First-principles data

When Ba<sub>3</sub>CaRu<sub>2</sub>O<sub>9</sub> (space group P-3m1, trigonal) is calculated with HSE, the average volume per atom is 14 Å^3/atom. In the lab, Ba3CaRu2O9 (P63/mmc) shows a volume of 14.60 Å³/atom (diffraction).
When Cu2SnTe3 (space group Imm2) (at 4.5 GPa) is calculated with r²SCAN, the average volume per atom is 27 Å^3/atom.
When CdHg<sub>2</sub>ZnTe<sub>4</sub> (space group Amm2, orthorhombic) is calculated with DFT-LDA, the average volume per atom is 32 Å^3/atom.
We ran HSEsol on Sc<sub>3</sub>MgGa<sub>2</sub> (space group P4/mmm, tetragonal) and found that its average volume per atom is 19 Å^3/atom.
We ran r²SCAN on FeRh<sub>2</sub>In (space group P4/mmm, tetragonal) (under 9 GPa pressure) and found that its average volume per atom is 14 Å^3/atom.
We ran r2SCAN+SOC on Pt5GaP (space group P4/mmm) (-4.5% uniaxial strain along [110]) and found that its average volume per atom is 15 Å^3/atom.
We ran PET-OMat-S (machine-learned potential) on CaPtSiGe2 (space group I4mm) (+1.2% biaxial strain in the (110) plane) and found that its average volume per atom is 20 Å^3/atom.
We ran r²SCAN on Nd<sub>2</sub>Ru<sub>2</sub>GeSi (space group P4mm, tetragonal) (under 4 GPa pressure) (remark: doubtful: the cell isn't fully relaxed) and found that its average volume per atom is 20 Å^3/atom.
We ran LAK on Mo<sub>2</sub>Co (space group I4/mcm, tetragonal) and found that its average volume per atom is 14 Å^3/atom.
When TiCrSn<sub>2</sub>O<sub>8</sub> (space group Immm, orthorhombic) is calculated with r²SCAN, the average volume per atom is 11 Å^3/atom.
When Ga2SeSTe (space group Cc) is calculated with vdW-DF3-opt1, the average volume per atom is 27 Å^3/atom.
When orthorhombic AgCNS is calculated with r²SCAN, the average volume per atom is 20 Å^3/atom. As measured, it has a volume of 20.16 Å³/atom (diffraction).
We ran HSE06+D3 on Li<sub>2</sub>HfI<sub>6</sub> (space group R-3, rhombohedral) and found that its average volume per atom is 35 Å^3/atom.
When PbSnSSe (space group P2/m) is calculated with optB88-vdW, the average volume per atom is 27 Å^3/atom.
We ran HSE12s on CuIn3P2S2 (space group P-4m2) and found that its average volume per atom is 24 Å^3/atom.
We ran GGA-PBEsol on CoPt<sub>4</sub> (space group I4/mmm, tetragonal) and found that its average volume per atom is 14 Å^3/atom.
We ran DFT-LDA on Y<sub>4</sub>NiCu<sub>3</sub> (space group P4/mmm, tetragonal) and found that its average volume per atom is 19 Å^3/atom.
When SrAgLaIn (space group P4mm, tetragonal) is calculated with GGA-PBEsol, the average volume per atom is 29 Å^3/atom.
We ran r²SCAN on RbPdO<sub>6</sub>Br (space group P312, trigonal) and found that its average volume per atom is 15 Å^3/atom.
When CoRhAs<sub>2</sub> (space group Pmn2<sub>1</sub>, orthorhombic) is calculated with vdW-DF3-opt2, the average volume per atom is 15 Å^3/atom.
We ran r2SCAN+SOC on LuIr<sub>3</sub>B<sub>2</sub> (space group P6/mmm, hexagonal) and found that its average volume per atom is 13 Å^3/atom.
When MgHfZn (space group P4/nmm, tetragonal) is calculated with N12, the average volume per atom is 19 Å^3/atom.
When Fr<sub>2</sub>Li<sub>3</sub>Cl<sub>5</sub> (space group C2/m, monoclinic) is calculated with GGA-PBEsol, the average volume per atom is 27 Å^3/atom.
We ran HSE on VTaO<sub>5</sub> (space group C2/c, monoclinic) and found that its average volume per atom is 15 Å^3/atom. In the lab, VTaO5 (Pnma) shows a volume of 16.19 Å³/atom (diffraction).
We ran B3PW91 on MgZrN2 (space group R-3m) and found that its average volume per atom is 11 Å^3/atom.
When A15 V<sub>3</sub>Ir (-3% uniaxial strain parallel to [001]) is calculated with GGA-PBEsol, the average volume per atom is 13 Å^3/atom. Experimentally, unstrained V3Ir (Pm-3n) has a volume of 13.70 Å³/atom (diffraction).
When hexagonal potassium arsenide is calculated with HSE, the average volume per atom is 38 Å^3/atom. As measured, it has a volume of 36.99 Å³/atom (diffraction).
When LiRbHgTe (space group F-43m) is calculated with SevenNet-0+D3(BJ) (machine-learned potential), the average volume per atom is 31 Å^3/atom.
We ran r²SCAN on BaSrLaRuO<sub>6</sub> (space group R3, rhombohedral) (remark: not the ground state) and found that its average volume per atom is 15 Å^3/atom.
We ran HSE on cubic indium nitride and found that its average volume per atom is 15 Å^3/atom. Experiment gives InN (P63mc) a volume of 15.39 Å³/atom (diffraction).
We ran MACE-MPA-0 (machine-learned potential) on TaNb<sub>3</sub>As<sub>2</sub>P<sub>2</sub> (space group Cm, monoclinic) ((001) biaxial strain, ε = -2.4%) and found that its average volume per atom is 16 Å^3/atom.
When BaAs<sub>2</sub>Bi (space group C2/m, monoclinic) is calculated with r²SCAN, the average volume per atom is 32 Å^3/atom.